DFT results

Cs3Nb2AsSe11 (Cc); RPBE; volume per atom 39.3 A^3/atom [experiment: volume 31.08 Å³/atom (diffraction)]
samarium oxide (Sm$_2$O$_3$) (C2/m); LDA; volume per atom 14.3 A^3/atom [experiment: volume 14.97 Å³/atom (diffraction)]
Ni3V2O8 (Cmce); vdW-DF2; volume per atom 11.5 A^3/atom [experiment: volume 10.74 Å³/atom (diffraction)]
indium (In) (I4/mmm); BLYP; volume per atom 31.0 A^3/atom [experiment: volume 26.02 Å³/atom (diffraction)]
L21 Pd$_2$MnSn; LAK; volume per atom 17.4 A^3/atom [experiment: volume 16.25 Å³/atom (diffraction)]
green phase BaTm$_2$CuO$_5$; r²SCAN; volume per atom 13.1 A^3/atom [experiment: volume 13.39 Å³/atom (diffraction)]
Tl-2212 (Tl$_2$Ba$_2$CaCu$_2$O$_8$) (I4/mmm); r²SCAN; volume per atom 14.8 A^3/atom [experiment: volume 14.52 Å³/atom (diffraction)]
L21 Ru$_2$MnGa; B3LYP; volume per atom 13.8 A^3/atom
Ni3S4 (Fd-3m); PBE; volume per atom 15.1 A^3/atom [experiment: volume 15.10 Å³/atom (diffraction)]
UN (Fm-3m); MS2; volume per atom 13.9 A^3/atom [experiment: volume 14.62 Å³/atom (diffraction)]
cubic strontium chloride; rev-vdW-DF2; volume per atom 28.1 A^3/atom [experiment: volume 28.23 Å³/atom (diffraction)]
C14 HfMn$_2$ (P6$_3$/mmc); BLYP; volume per atom 14.7 A^3/atom [experiment: volume 14.79 Å³/atom (diffraction)]
K$_2$EuSiSe$_5$ (P2$_1$/c); PBEsol; volume per atom 27.3 A^3/atom [experiment: volume 28.44 Å³/atom (171 K, diffraction)]
scheelite-type strontium molybdate (I4$_1$/a); LAK; volume per atom 14.9 A^3/atom [experiment: volume 14.55 Å³/atom (diffraction)]
indium fluoride (InF$_3$) (R$\bar{3}$c); HSEsol; volume per atom 15.7 A^3/atom [experiment: volume 15.19 Å³/atom (diffraction)]
lithium metasilicate (Li$_2$SiO$_3$) (Cmc2$_1$); BEEF-vdW; volume per atom 10.1 A^3/atom [experiment: volume 9.83 Å³/atom (298 K, diffraction)]
tetragonal barium titanate (P4mm); AM05; volume per atom 12.8 A^3/atom [experiment: volume 12.86 Å³/atom (diffraction)]
K$_3$Cu$_3$Th$_2$S$_7$ (Cmcm); PBEsol; volume per atom 22.9 A^3/atom [experiment: K3Cu3Th2S7 (Pbcn): volume 23.32 Å³/atom (273 K, diffraction)]
chalcopyrite CuGaSe2 (I-42d); vdW-DF3-opt2; volume per atom 22.2 A^3/atom [experiment: volume 21.76 Å³/atom (293 K, diffraction)]
NaLiHSiB$_3$O$_8$ (P2$_1$/c); r²SCAN; volume per atom 9.8 A^3/atom [experiment: volume 9.90 Å³/atom (298 K, diffraction)]
alpha-zirconium (P6$_3$/mmc); vdW-DF3-opt2; volume per atom 22.8 A^3/atom [experiment: volume 23.28 Å³/atom (diffraction)]
rock-salt sodium fluoride; r2SCAN+rVV10; volume per atom 11.9 A^3/atom [experiment: volume 12.44 Å³/atom (303 K, diffraction)]
stibnite antimony trisulfide; PBE; volume per atom 26.6 A^3/atom [experiment: volume 24.33 Å³/atom (225 K, diffraction)]
tungsten (W); AM05; volume per atom 15.6 A^3/atom [experiment: volume 15.85 Å³/atom (diffraction)]